When TaMo2CN2 [P-6m2, no. 187] is calculated with optB88-vdW, the DOS within ~0.2 eV of EF is 0.332 states/eV per atom. We ran r²SCAN on a Co3Pt5(110) slab [P4/mmm, no. 123] (5.7 Å thick film) and found that its DOS within ~0.2 eV of EF is 0.862 states/eV per atom, its spin polarization ratio near the Fermi energy is -47.28 % and its maximum spin magnetic moment on a single atom is 2.306 μB. When an Y4ZnAl3(110) slab [P4/mmm, no. 123] (10.0 Å thick film) is calculated with r2SCAN+SOC, the DOS within ~0.2 eV of EF is 0.514 states/eV per atom. When a thin (010)-oriented layer of NiYb (thickness ~10 Å, Pt replacing the outermost Ni atoms) is calculated with PBEsol (remark: doubtful: the average over energy may be far from the value at the Fermi level itself, and can even change the other way), the DOS within ~0.2 eV of EF is 7.930 states/eV per atom and the spin polarization ratio near the Fermi energy is -44.46 %. When the (110) surface of MgScZr2 [P4mm] (8.9 Å film) is calculated with rev-vdW-DF2, the DOS within ~0.2 eV of EF is 1.484 states/eV per atom. When a RuCo2PtAl4(11-20) slab [R-3m, no. 166] (6.2 Å thick film) is calculated with HSE06, the DOS within ~0.2 eV of EF is 0.378 states/eV per atom. When a WCoNi2Si5(11-20) slab [P3m1, no. 156] (3.7 Å thick film) is calculated with r²SCAN, the DOS within ~0.2 eV of EF is 0.592 states/eV per atom. We ran vdW-DF-C09 on lanthanum cobalt oxyphosphide [P4/nmm, no. 129] and found that its DOS within ~0.2 eV of EF is 0.368 states/eV per atom, its spin polarization ratio near the Fermi energy is 2.19 % and its maximum spin magnetic moment on a single atom is 0.508 μB. Experimentally, it has an ordered moment of 0.295 μB (powder, for Co, dc magnetisation in the ferromagnetic phase). We ran HSE06 on a CoAl5(10-10) slab [P-3m1, no. 164] (9.7 Å thick film) and found that its DOS within ~0.2 eV of EF is 0.298 states/eV per atom, its spin polarization ratio near the Fermi energy is -8.54 % and its maximum spin magnetic moment on a single atom is 1.806 μB. We ran LDA on the (100) surface of HfMoN [P4/nmm] (9.5 Å film) and found that its DOS within ~0.2 eV of EF is 0.628 states/eV per atom. When a BaAuZnGa2(100) slab [I-4m2, no. 119] (6.9 Å thick film) is calculated with N12, the DOS within ~0.2 eV of EF is 0.628 states/eV per atom. We ran r²SCAN on a MoPt5Cu4(101) slab [P4/mmm, no. 123] (8.2 Å thick film) and found that its DOS within ~0.2 eV of EF is 0.728 states/eV per atom. We ran PBEsol on a SrNiGa3(100) slab [I4mm, no. 107] (6.4 Å thick film) and found that its DOS within ~0.2 eV of EF is 0.677 states/eV per atom. We ran LDA on a Ba4GaO(100) slab [Pmn21, no. 31] (10.6 Å thick film) and found that its DOS within ~0.2 eV of EF is 0.717 states/eV per atom. When the (10-11) surface of IrRh2In4 [R-3m] (7.7 Å film) is calculated with r2SCAN+SOC, the DOS within ~0.2 eV of EF is 0.602 states/eV per atom. When a TiPt3(100) slab [I4/mmm, no. 139] (5.8 Å thick film) is calculated with HSE06, the DOS within ~0.2 eV of EF is 0.628 states/eV per atom. When a TiIrCoSi(110) slab [F-43m, no. 216] (10.4 Å thick film) is calculated with r²SCAN (remark: not the ground state), the DOS within ~0.2 eV of EF is 0.314 states/eV per atom, the spin polarization ratio near the Fermi energy is 32.23 % and the maximum spin magnetic moment on a single atom is 1.570 μB. When a terbium sesquioxide(0001) slab [P-3m1, no. 164] (11.5 Å thick film) is calculated with PBEsol, the DOS within ~0.2 eV of EF is 2.697 states/eV per atom, the spin polarization ratio near the Fermi energy is -100 % and the maximum spin magnetic moment on a single atom is 5.822 μB. We ran PBEsol on a thin (100)-oriented layer of V4Rh5 (~8 Å thick ({110} of the parent cubic lattice), outermost Rh replaced by Co) and found that its DOS within ~0.2 eV of EF is 1.225 states/eV per atom, its spin polarization ratio near the Fermi energy is -2.23 % and its maximum spin magnetic moment on a single atom is 0.465 μB. When a gadolinium chromate(V) zircon(110) slab (10.1 Å thick film) is calculated with r²SCAN (remark: doubtful: the average over energy may be far from the value at the Fermi level itself, and can even change the other way), the DOS within ~0.2 eV of EF is 0.434 states/eV per atom. We ran HSE06 on scandium monosulfide [P63/mmc, no. 194] and found that its DOS within ~0.2 eV of EF is 0.410 states/eV per atom and its mean carrier speed at the Fermi energy is 5.554 10⁵ m/s. When the (101) surface of TiNb2Ru3 [P4/mmm] (11.6 Å film) is calculated with r2SCAN+SOC, the DOS within ~0.2 eV of EF is 0.609 states/eV per atom. When a LaIr2PdAl4(10-10) slab [R-3m, no. 166] (6.1 Å thick film) is calculated with HISS, the DOS within ~0.2 eV of EF is 0.410 states/eV per atom. We ran r²SCAN on an Ag6Cu(11-20) slab [R-3, no. 148] (3.7 Å thick film) and found that its DOS within ~0.2 eV of EF is 0.282 states/eV per atom.